Simulation summary

Cd2SeTe in P-4m2
functional: PET-OMat-S (machine-learned potential)
mean atomic volume: 33.1 Å³/atom

LuGaAl2O6 in Cm
functional: MACE-MPA-0 (machine-learned potential)
mean atomic volume: 11.2 Å³/atom

Cu6SnGe in Pmm2, uniaxial strain ε = +0.8% along [010]
functional: PBE
mean atomic volume: 13.9 Å³/atom

hcp scandium in P6_3/mmc
functional: LDA
remark: doubtful
mean atomic volume: 22.5 Å³/atom
expt.: volume = 24.81 Å³/atom (diffraction)

osmium in P6_3/mmc, uniaxial strain ε = -1% along [11-20]
functional: PET-OMat-S (machine-learned potential)
mean atomic volume: 14.3 Å³/atom
expt.: unstrained Os (P63/mmc): volume = 13.98 Å³/atom (diffraction)

LuMg3 in Pm-3m
functional: PBEsol
mean atomic volume: 23.8 Å³/atom

rock-salt titanium nitride, +0.75% (001) biaxial strain
functional: GFN1-xTB (tight binding)
mean atomic volume: 9.2 Å³/atom
expt.: unstrained TiN (Fm-3m): volume = 9.51 Å³/atom (diffraction)

rock-salt ScN in Fm-3m, at 5 GPa
functional: PET-OMAD-S (machine-learned potential)
mean atomic volume: 10.9 Å³/atom
expt.: ScN (Fm-3m) at ambient pressure: volume = 11.39 Å³/atom (diffraction)

InGaN2 in P3m1
functional: LDA
mean atomic volume: 13.0 Å³/atom

BiSe in Fm-3m
functional: r2SCAN
mean atomic volume: 28.7 Å³/atom
expt.: volume = 26.87 Å³/atom (diffraction)

hafnium silicon telluride in P4/nmm
functional: r²SCAN+rVV10
mean atomic volume: 22.1 Å³/atom
expt.: volume = 21.84 Å³/atom (diffraction)

Ba2HfZrN4 in P4mm
functional: MACE-MPA-0 (machine-learned potential)
mean atomic volume: 18.6 Å³/atom